Calculated properties

bismuth tellurium iodide (P3m1, no. 156), two-dimensional (2D) nanosheet, 1 layer
functional: revPBE+D3(BJ)
remark: doubtful
ionization energy: 5.40 eV

Cd2SSe (P3m1), (11-20) surface, 4.3 Å film
functional: LDA
ionization energy: 6.30 eV

LaAlH6 (R-3m), (11-20) surface, 12.9 Å film
functional: PBEsol
ionization energy: 5.32 eV

monoclinic gallium sesquioxide, (1 1 0) surface plane, 12.0 Å film
functional: PBE0@PBE
remark: doubtful: the cells may differ in a second way, such as a distortion that only some of them made, so their differences needn't come from the stated change
ionization energy: 8.59 eV

byströmite (magnesium antimonate), (1 0 0) surface plane, 9.4 Å film
functional: PBEsol
ionization energy: 8.19 eV

InScO3 (C2/m, no. 12), (1 0 0) surface plane, 11.5 Å film
functional: AM05
ionization energy: 6.09 eV

Ge2SSe (P2_1/m, no. 11), two-dimensional (2D) nanosheet, 3 layers
functional: PBE
ionization energy: 4.68 eV
observed: Ge2SSe (alloy, Pnma): ionisation energy 5.6 eV (XPS)

Cr2NCl (P3m1, no. 156), (11-20) surface plane, 4.7 Å film
functional: PBEsol
remark: doubtful
ionization energy: 4.57 eV

GaAlP2 (Pmc2_1, no. 26), (0 1 0) surface plane, 13.4 Å film
functional: PBE+D3
ionization energy: 5.36 eV

Cd3HgCl5Br3 (Cm, no. 8), two-dimensional (2D) nanosheet, 2 layers
functional: PBEsol+D3(BJ)
remark: doubtful
ionization energy: 7.39 eV

GeBiSbTe4, neutral Te monovacancy (next to 3 Bi) in a sheet, 28-atom cell
functional: optB88-vdW
remark: doubtful
ionization energy: 4.93 eV

aluminum monophosphide, slab model of the (110) surface, about 12 Å thick
functional: PBEsol
ionization energy: 5.74 eV

InGaS2 (Pmn2_1, no. 31), (1 0 0) surface plane, 7.5 Å film
functional: HSE06@PBE
ionization energy: 6.43 eV

bismuth disulfide (C2/m, no. 12), (0 0 1) surface plane, 22.0 Å film
functional: PBEsol
ionization energy: 4.89 eV

HfTiO4 (I-4m2), (100) surface, 7.8 Å film
functional: PBEsol+U
ionization energy: 6.67 eV

WSeS (C2/m), sheet, 1 layer
functional: rev-vdW-DF2
ionization energy: 5.48 eV